First-principles data

With DFT-r2SCAN, we obtain for zirconium hafnium silicide (ZrHf7Si8) (Pmmm, orthorhombic) a lattice constant a of 3.866 Å, a lattice constant b of 7.551 Å, a lattice constant c of 9.654 Å, a density of 9.225 g/cm³, a mean distance to the nearest neighbour of 2.699 Å and a shortest distance from Zr to its first shell of neighbours of 2.713 Å.
Calculations on PbSi4C3Ge2 (R3m, rhombohedral) (pressurized to 4 GPa) with r²SCAN+rVV10 yield a lattice constant a of 3.126 Å, a lattice constant c of 51.62 Å, a density of 5.712 g/cm³, a mean distance to the nearest neighbour of 2.074 Å, a shortest distance from Pb to its first shell of neighbours of 2.376 Å and a longest distance from Pb to its first shell of neighbours of 2.376 Å.
Calculations on hafnium zirconium titanium nitride (HfZr2TiN4) (Pmm2, orthorhombic) (-0.75% [100] uniaxial strain) with DFT-PBE yield a lattice constant a of 3.162 Å, a lattice constant b of 4.519 Å, a lattice constant c of 6.394 Å, a density of 8.448 g/cm³, a mean distance to the nearest neighbour of 2.217 Å and a shortest distance from Ti to its first shell of neighbours of 2.183 Å.
Calculations on strontium zirconium titanium oxide (Sr2ZrTiO6) (I4/m, tetragonal) with DFT-PBE yield a lattice constant a of 5.682 Å, a lattice constant c of 8.157 Å, a density of 5.175 g/cm³, a mean distance to the nearest neighbour of 2.122 Å, a shortest distance from Zr to its first shell of neighbours of 2.095 Å and a longest distance from Zr to its first shell of neighbours of 2.098 Å.
Calculations on a sheet of PbZnTe2 with DFT-PBE yield a lattice constant a of 4.389 Å, a mean distance to the nearest neighbour of 2.811 Å, a height between the outermost atoms of 5.261 Å, a shortest distance from Te to its first shell of neighbours of 2.606 Å and a longest distance from Te to its first shell of neighbours of 3.020 Å.
Calculations on cadmium zinc sulfide (CdZnS2) (R3m, rhombohedral) with DFT-r2SCAN yield a lattice constant a of 3.967 Å, a lattice constant c of 19.71 Å, a density of 4.486 g/cm³, a mean distance to the nearest neighbour of 2.385 Å, a shortest distance from Zn to its first shell of neighbours of 2.320 Å and a longest distance from Zn to its first shell of neighbours of 2.396 Å.
Calculations on V2O2Te (I41md, tetragonal) (pressurized to 10 GPa) with DFT-PBEsol yield a lattice constant a of 5.397 Å, a lattice constant c of 8.792 Å, a density of 6.782 g/cm³, a mean distance to the nearest neighbour of 2.018 Å, a shortest distance from Te to its first shell of neighbours of 2.605 Å and a longest distance from Te to its first shell of neighbours of 2.605 Å.
With PBE+U, we obtain for GdPt3In5Ga intermetallic (Pmmn, orthorhombic) a lattice constant a of 4.522 Å, a lattice constant b of 7.928 Å and a lattice constant c of 12.11 Å.
Calculations on MnCo7 intermetallic (P4/mmm, tetragonal) ((001) biaxial strain, ε = -1.2%) with DFT-PBEsol yield a lattice constant a of 3.426 Å, a lattice constant c of 7.015 Å, a density of 9.425 g/cm³, a mean distance to the nearest neighbour of 2.423 Å, a shortest distance from Co to its first shell of neighbours of 2.423 Å and a longest distance from Co to its first shell of neighbours of 2.453 Å.
Calculations on platinum nickel silicide (Pt3NiSi4) (Pm, monoclinic) ((001) biaxial strain, ε = -1.5%) with DFT-PBE yield a lattice constant a of 5.421 Å, a lattice constant b of 3.517 Å, a lattice constant c of 6.036 Å, a density of 10.91 g/cm³, a mean distance to the nearest neighbour of 2.387 Å and a shortest distance from Ni to its first shell of neighbours of 2.359 Å.
Calculations on CsNiSiO4 (P31c) with PBE+U yield a lattice constant a of 5.492 Å and a lattice constant c of 9.133 Å.
With DFT-PBEsol, we obtain for KY2CuS4 (Cmcm) (-1% biaxial strain in the (001) plane) a lattice constant a of 3.861 Å, a lattice constant b of 13.19 Å, a lattice constant c of 13.60 Å, a density of 3.919 g/cm³, a mean distance to the nearest neighbour of 2.545 Å and a shortest distance from K to its first shell of neighbours of 3.033 Å. In the lab, KY2CuS4 (Cmcm) shows a = 3.947, b = 13.345, c = 13.668 Å (153 K, X-ray diffraction, on the paper's own axes).
Calculations on In2Ga3N3As2 (R3m, rhombohedral) with rev-vdW-DF2 yield a lattice constant a of 3.139 Å, a lattice constant c of 60.26 Å, a density of 6.111 g/cm³ and a mean distance to the nearest neighbour of 2.113 Å.
With DFT-PBEsol, we obtain for a nanosheet of BiScSeTe2 (uniaxially strained by +2.4% along a shortest lattice vector) a lattice constant a of 4.180 Å, a lattice constant b of 7.154 Å, a mean distance to the nearest neighbour of 2.871 Å, a height between the outermost atoms of 6.975 Å, a shortest distance from Te to its first shell of neighbours of 2.878 Å and a longest distance from Te to its first shell of neighbours of 2.967 Å.
With DFT-PBE, we obtain for B2NP (R3m, rhombohedral) ((0001) biaxial strain, ε = -1%) a lattice constant a of 2.885 Å, a lattice constant c of 14.50 Å, a density of 3.173 g/cm³, a mean distance to the nearest neighbour of 1.687 Å, a shortest distance from N to its first shell of neighbours of 1.584 Å and a longest distance from N to its first shell of neighbours of 1.737 Å.
With DFT-PBE, we obtain for holmium nickel indium germanide (Ho4Ni2InGe4) (C2/m, monoclinic) a lattice constant a of 15.46 Å, a lattice constant b of 4.229 Å, a lattice constant c of 7.020 Å and a β of the conventional cell of 108.7 °.